Computed values

When Ti₂CN (Pmma) is calculated with rev-vdW-DF2, the mean atomic volume is 9.8 Å3/atom. When TiMoNbIr (F-43m) is calculated with SevenNet-0 (machine-learned potential), the mean atomic volume is 15.9 Å3/atom. We ran PBEsol on ZrIr₂Zn (P4/mmm) (under biaxial strain of -0.75% in the (110) plane) and found that its mean atomic volume is 15.1 Å3/atom. We ran AM05+U on SrMg₂Ti₂O₇ (Imm2) (external pressure of 12 GPa) (remark: doubtful) and found that its mean atomic volume is 10.5 Å3/atom. When wurtzite InP (P63mc) is calculated with TPSS, the mean atomic volume is 26.3 Å3/atom. When InP (F-43m) is measured, the volume is 25.27 Å³/atom (diffraction). We ran SevenNet-0 (machine-learned potential) on K₃H₂F (I4/mmm) and found that its mean atomic volume is 21.4 Å3/atom. We ran HSE06 on ordered In₀.₈Al₀.₂P₀.₆Sb₀.₄ (Imm2) (external pressure of 8 GPa) and found that its mean atomic volume is 25.2 Å3/atom. We ran HSE06 on MnIr₃ (P4/mmm) (remark: not the ground state) and found that its mean atomic volume is 14.0 Å3/atom. When NbNi₂ (I4/mmm) is calculated with MACE-MPA-0 (machine-learned potential), the mean atomic volume is 13.4 Å3/atom. When Zr₃Ni (P4/mmm) is calculated with r2SCAN, the mean atomic volume is 19.6 Å3/atom. We ran HSE06 on Rh3ZnGa2 (P4/mmm) and found that its mean atomic volume is 13.4 Å3/atom. We ran PBEsol on B-type Sc2O3 (C2/m) and found that its mean atomic volume is 10.9 Å3/atom. As measured, Sc2O3 (Ia-3) has a volume of 11.80 Å³/atom (diffraction). We ran r2SCAN on Au₃AsTe₄ (I-42m) and found that its mean atomic volume is 30.7 Å3/atom. When La₂LiCuZn₄ (Amm2) is calculated with HSE06, the mean atomic volume is 20.0 Å3/atom. We ran PBEsol on YSi₂TaSe₈ (I-4m2) and found that its mean atomic volume is 24.6 Å3/atom. We ran PET-MAD-S 1.6 (machine-learned potential) on IrCuIn₂ (Pmmm) and found that its mean atomic volume is 16.6 Å3/atom.